Within r2SCAN meta-GGA, orthorhombic YAlSi (Cmcm, #63) is found to have an atomic volume of 19.6 Å^3/atom. Experimentally, it has a volume of 19.57 Å³/atom (diffraction).

The (0001) surface of Sr5Bi2Te2S6 (P-3m1) (ending in Te over Bi, from the bulk band edges) was studied in r2SCAN+rVV10, where its valence band maximum below the vacuum level equals 5.43 eV.

N on S's site in Zn4SeS3 (R3m) (site 3a at 0 0 0.56) was studied in HSE06 hybrid DFT, where its trap level Et − Ev (0/−1) equals 0.13 eV and its trap depth Ec − Et (0/−1) equals 2.59 eV.

Within r2SCAN meta-GGA, a dilute Si solute in BaTiCuAs2 (I-4m2) (remark: it replaces As; with a chemical potential of -0.74 eV for the replaced atom) is found to have a solution energy relative to the elemental solute of 0.42 eV.

Pr incorporated on the Zn sublattice in rhombohedral Mg4ZnSe5 (R3m, #160) (growth conditions giving the lowest defect formation energy) was studied in r2SCAN+rVV10 with HSE06 band edges (remark: further charges may be stable), where its formation energy ΔEf with the Fermi level at the center of the bandgap equals 0.81 eV.

Within r2SCAN+U, a (201) slab of α-SrCr2O4 (terminated by Sr (out of SrO8) over 8 O (out of SrO8) and Sr2Cr8) is found to have an outward relaxation of surface Sr atoms relative to the slab center of -0.03 Å.

A (001) slab of monoclinic PbTi3O7 (P2_1/m, #11) (terminated by O over O and Ti, from the bulk band edges) was studied in r2SCAN meta-GGA, where its valence band maximum below the vacuum level equals 5.32 eV.

Within r2SCAN+rVV10, RbB5O6(OH)4·2H2O (Aea2) is found to have an area-normalized exfoliation energy of 30.3 meV/Å², an E_exf of 59 meV/atom, an exfoliation energy E_exf with the layer frozen at its bulk geometry of 38.2 meV/Å², a monolayer E_vac − E_VBM of 6.93 eV and an electron affinity of the monolayer of 0.97 eV.